C3H6IN3S2 (C2/c): theory against experiment

Volume: expt.: 13.44 Å³/atom (150 K, diffraction) | calculated: r2SCAN+rVV10 13.25 Å³/atom